Within PBE, HfTiMo (Cmcm) is found to have a modulus of elasticity in shear of 42 GPa and a modulus of elasticity of 115 GPa.
Within r²SCAN+rVV10, Bi2O3 (Fd-3m) is found to have a modulus of elasticity in shear of 22 GPa and a modulus of elasticity of 55 GPa. Measurements on Bi2O3 (β (tetragonal)) find a Young's modulus of 90 GPa (490 nm film on fused quartz, (021) oriented, nanoindentation).
Within r²SCAN+rVV10, TlLuMg3S5 (Pmm2) is found to have a modulus of elasticity in shear of 39 GPa and a modulus of elasticity of 97 GPa.
ScCr2Si6 (C222) was studied in r2SCAN, where its modulus of elasticity in shear equals 110 GPa and its modulus of elasticity equals 259 GPa.
lithium zinc phosphide (F-43m) was studied in r2SCAN, where its modulus of elasticity in shear equals 57 GPa and its modulus of elasticity equals 135 GPa.
Within PBE, ScTi3B4N2 (R-3m) is found to have a modulus of elasticity in shear of 218.5 GPa and a modulus of elasticity of 506 GPa.
LiSc2TaC2 (P63/mmc) (no spin) was studied in r2SCAN, where its modulus of elasticity in shear equals 37 GPa and its modulus of elasticity equals 95 GPa.
ScPtGe (Pnma) was studied in r2SCAN, where its modulus of elasticity in shear equals 53 GPa and its modulus of elasticity equals 142 GPa.
YMg2 Laves phase was studied in PBE, where its modulus of elasticity in shear equals 23 GPa and its modulus of elasticity equals 58 GPa.
CoB2 (Pnma) was studied in r2SCAN, where its modulus of elasticity in shear equals 167 GPa and its modulus of elasticity equals 416 GPa.
Within r2SCAN, Pa2OsSe (R-3m) is found to have a modulus of elasticity in shear of 39 GPa and a modulus of elasticity of 105 GPa.
Sr2CaBe3Ge3 (P-6m2) was studied in r2SCAN, where its modulus of elasticity in shear equals 49.1 GPa and its modulus of elasticity equals 115 GPa.
double perovskite Gd2MgTiO6 was studied in r2SCAN, where its modulus of elasticity in shear equals 95 GPa and its modulus of elasticity equals 240 GPa.
Ti2W3C5 (P-6m2) (non-spin-polarized) was studied in r2SCAN, where its modulus of elasticity in shear equals 247 GPa and its modulus of elasticity equals 599 GPa.
CaY3Au6 (P4/mmm) was studied in r2SCAN, where its modulus of elasticity in shear equals 32 GPa and its modulus of elasticity equals 86 GPa.
NaLa2TaO6 (P2_1/c) was studied in r2SCAN, where its modulus of elasticity in shear equals 55.9 GPa and its modulus of elasticity equals 143 GPa.
T′-La2PdO4 (I4/mmm) was studied in PBE, where its modulus of elasticity in shear equals 46 GPa and its modulus of elasticity equals 124 GPa.
Within r2SCAN, omega-phase titanium is found to have a modulus of elasticity in shear of 70.5 GPa and a modulus of elasticity of 177 GPa. When Ti (P6/mmm) is measured, the shear modulus is 60 GPa (polycrystal, resonant ultrasound) and the Young's modulus is 152 GPa (polycrystal, resonant ultrasound).
Within r2SCAN, Mn6Sn2B (P-3m1) is found to have a modulus of elasticity in shear of 42 GPa and a modulus of elasticity of 107 GPa.
Within PBE, SrRu3Rh3As4 (P-6m2) is found to have a modulus of elasticity in shear of 73 GPa and a modulus of elasticity of 193 GPa.
Within r²SCAN+rVV10, Tl2BiSbO4 (C2) is found to have a modulus of elasticity in shear of 16 GPa and a modulus of elasticity of 40 GPa.
Within r2SCAN, YbMgSn (P-62m) is found to have a modulus of elasticity in shear of 37.7 GPa and a modulus of elasticity of 90 GPa.
Zn2NI (Pnma) was studied in r²SCAN+rVV10, where its modulus of elasticity in shear equals 25 GPa and its modulus of elasticity equals 68 GPa.
Within r2SCAN, Eu4Sb2O (I4/mmm) is found to have a modulus of elasticity in shear of 31.4 GPa and a modulus of elasticity of 78 GPa.